Simulation summary

Compound; Symmetry; System; Theory; Result; observed
KNi4As2; R-3m; -; r2SCAN; formation energy -0.31 eV/atom; -
RhTeCl; Pmmn; -; r2SCAN+rVV10; volume 23.2 Å³/atom; -
Sr2GaGe; Amm2; -; PBEsol; "logarithmic mean energy of the phonons that couple 10.7 meV; product of λ and the phonons' mean square energy 41 meV²"; -
BeGa2O4; P2_1/m; -; r2SCAN; mean electron effective mass 0.38 m_e; -
YBC; C2/m; -; r2SCAN; energy above competing phases 25 meV/atom; -
PtSbTe; P3m1; -; r2SCAN+rVV10; net magnetic moment 0.00 μB/atom; -
NaLiSb2Te4; R-3m; -; r2SCAN; "electronic permittivity 15.26; lowest optical vibration at Γ 26 cm⁻¹; highest vibration at Γ, with the longitudinal shift 257 cm⁻¹; mean frequency of the polar vibrations 44 cm⁻¹"; -
MgNbC2O5; P-1; -; r2SCAN+rVV10; net magnetic moment 0.00 μB/atom; -
LiSbTe2; R-3m; -; r2SCAN+rVV10; "density 5.68 g/cm³; energy above competing phases 21 meV/atom; cohesive energy 2.86 eV/atom"; -
CsTiO(BO3); P3; -; r2SCAN; net magnetic moment 0.00 μB/atom; -
HfMoBeSi; Amm2; -; LDA; volume 13.7 Å³/atom; -
SrAg2Bi2; P4/nmm; -; r2SCAN; "density 8.43 g/cm³; energy above competing phases 55 meV/atom; cohesive energy 2.80 eV/atom; states at Fermi level 0.27 per eV per atom"; -
HoCuAsF; P4/nmm; -; r2SCAN; volume 15.2 Å³/atom; -
LiSb3O8; P2_1/c; -; r2SCAN; "hole mass in the heaviest direction 2.15 mₑ; holes' distance to the next band at their edge 0.46 eV; electrons' least distance to the next band, among the states near their edge 1.77 eV; holes' least distance to the next band, among the states near their edge 0.18 eV; distance from the electrons' edge to the other spin's 0.00 eV; distance from the holes' edge to the other spin's 0.00 eV"; -
BaGeP2S6; P2_1; -; r2SCAN+rVV10; static dielectric constant 11.0; -
KTa(BO3)2; R-3; -; r2SCAN; formation energy -2.77 eV/atom; -
Na4Ti3OsO12; Pc; no spin; r2SCAN; formation energy -2.35 eV/atom; -
SrPd9P5; P63/mmc; -; r2SCAN; volume 16.9 Å³/atom; -
YBiO2Br2; P4mm; -; r2SCAN; formation energy -2.23 eV/atom; -
CoF3; R-3c; -; r2SCAN; net magnetic moment 0.00 μB/atom; -
Cs2Cd3As3; P4/nmm; -; r2SCAN; "density 5.61 g/cm³; cohesive energy 2.08 eV/atom; states at Fermi level 0.416 per eV per atom"; -
Li2BaGeO4; I-42m; -; r2SCAN; formation energy -2.37 eV/atom; -
Sc4Zr4Pt7Cu; P-43m; -; r2SCAN; volume 18.1 Å³/atom; -
tetradymite-type Sb2Te2Se; R-3m; -; HSE06; theoretical band gap 0.39 eV; band gap = 0.34 eV (296 K, optical transmission)
LuAgPb; F-43m; wavelength: 633, thickness: 10; r2SCAN; "least plasma energy over polarisations 1.77 eV; reflectance at 633 nm 52 %; plasmonic quality −ε1/ε2 at 633 nm 0.00; lightness L* 77; redness a* 2; yellowness b* -2"; -
Y2ScSi2; P4/mbm; -; r2SCAN+rVV10; "density 4.18 g/cm³; energy above competing phases -5 meV/atom; cohesive energy 5.36 eV/atom; states at Fermi level 0.54 per eV per atom"; -
LiBaRhF6; P312; -; r2SCAN, of the electrons alone, at long wavelengths; "refractive index 1.545; birefringence 0.012"; -
Nb7Bi; Im-3m; -; r2SCAN; "density 9.54 g/cm³; energy above competing phases 51 meV/atom; cohesive energy 5.89 eV/atom; states at Fermi level 0.70 per eV per atom"; -
Lu4NH4; P-3m1; -; r2SCAN+rVV10; net magnetic moment 0.00 μB/atom; -
SrZn3ZrN4; P4_2/m; -; r2SCAN; theoretical Kane energy of the transition across the least direct gap 0.00 eV; -
HfSeS2; Pm; -; r2SCAN+D4; volume 21.6 Å³/atom; -
K2TiO2F2; Fmm2; -; r2SCAN+rVV10; static dielectric constant 15.0; -